DFT results

rhombohedral La2SbTe in #160; PBEsol (remark: without LO-TO splitting); top optical phonon 152 cm-1
monoclinic InAl3P2As2 in #8; MACE-MPA-0 (machine-learned potential); energy of formation -0.46 eV/atom
CsCl-type NiMn, +3% [001] uniaxial strain; PBEsol; lowest optical phonon at the zone centre (negative if imaginary) 253.8 cm⁻¹
tetragonal Ti3Zn2Si in #123; LDA; energy of formation -0.37 eV/atom
NaSrAs in F-43m; PET-OMAD-S (machine-learned potential); bulk modulus 30 GPa
triclinic Pd3Ni3CuAu2In3 in #2; SevenNet-0 (machine-learned potential) (remark: doubtful: it relaxed to a cell whose proportions differ from the given one's by over 8%); transverse speed of sound in a polycrystal 1.401 km/s; elastic Debye temperature 189.5 K
orthorhombic Al2AsBi in #21; PET-OMat-S (machine-learned potential); lowest optical phonon at the zone centre (negative if imaginary) 51.94 cm⁻¹; mean lattice thermal conductivity at 300 K 12.23 W/(m K); mean lattice thermal conductivity at 300 K with a single isotope of each element 12.23 W/(m K)
rhombohedral Sr2CN2O in #166; MS1 (remark: doubtful); mean electron mass 0.54 m_e
3R-niobium(IV) selenide, -0.5% [11-20] uniaxial strain; r2SCAN-L; calculated band gap 0.00 eV; vs experiment: unstrained NbSe2 (P63/mmc): band gap = 0 eV (a metal, no gap)
trigonal SrSbBiO6 in #149, +3% [11-20] uniaxial strain; OFR2; energy relative to the unstrained cell 5.591 meV/atom; uniaxial stress, positive in tension 4.045 GPa
trigonal SrCaNI in #164, (0001) plane strained biaxially by -1.5%, remaining dimensions unchanged; r2SCAN; lowest optical phonon at the zone centre (negative if imaginary) 51.13 cm⁻¹; mean electronic relative permittivity 5.162; long-wavelength refractive index (mean over directions) 2.272; birefringence (extraordinary less ordinary index) 0.011
tetragonal LiSbTe2 in #99; r2SCAN; volume 29.7 Å³/atom
orthorhombic SrSn4SeS4 in #44; PBEsol; volume 25.0 Å³/atom
monoclinic In2Ga2AlAs4P in #8; PBEsol; Vickers hardness (empirical estimate) 5.432 GPa; longitudinal speed of sound in a polycrystal 4.779 km/s; transverse speed of sound in a polycrystal 2.685 km/s; elastic Debye temperature 307.6 K
trigonal HfTi3Ga2N2 in #156; SevenNet-0 (machine-learned potential); energy of formation -1.23 eV/atom
rhombohedral CaMgSe2 in #160; PBEsol; volume 22.8 Å³/atom
rhombohedral InCu3O2 in #166; r2SCAN; lowest optical phonon at the zone centre (negative if imaginary) 61.80 cm⁻¹
orthorhombic ScHf4Ti in #38; r2SCAN; volume 21.7 Å³/atom
Pd5GeP in P4/mmm; HSE06; volume 14.8 Å³/atom
orthorhombic MnFeB2 in #38, +1.5% equibiaxial strain in (001); r2SCAN; lattice constant a 2.972 Å; lattice constant b 3.007 Å; lattice constant c 7.609 Å; density 6.468 g/cm³; mean distance to the nearest neighbour 1.988 Å; shortest distance from Fe to its first shell of neighbours 2.190 Å
rhombohedral MgCd3S2Se2 in #160, at p = 3 GPa; r2SCAN; volume 25.1 Å³/atom
SrS2 in C2/c, on the lattice of SrSe2; HSE12; calculated smallest direct gap 3.046 eV
InGaAlAs3 in Cc; PBE0; calculated smallest direct gap 2.010 eV
monoclinic CaIn2S3O in #8; PBEsol; static permittivity 15.5
tetragonal Ta2V2Si4Sb3P in #107; r2SCAN; calculated band gap 0.00 eV
Zn3AsClI2 in Pm; LDA; volume 27.2 Å³/atom
rhombohedral Ba2AuP in #160; PBEsol; bulk modulus 29 GPa
tetragonal ordered Hf0.5Zr1.5Au in #99; PET-OMat-S (machine-learned potential); lowest optical phonon at the zone centre (negative if imaginary) 53.34 cm⁻¹
orthorhombic BaCaPbBi in #47; PBEsol; lowest optical phonon at the zone centre (negative if imaginary) 42.47 cm⁻¹
Al5PAsSb3 in R3m; r2SCAN; volume 26.2 Å³/atom
tetragonal Rb2Li2SeTe in #99, cell parameters taken from K2Li2SeTe; TPSSh; calculated band gap 3.37 eV
tetragonal In2SbBi in #122; rSCAN; calculated band gap 0.00 eV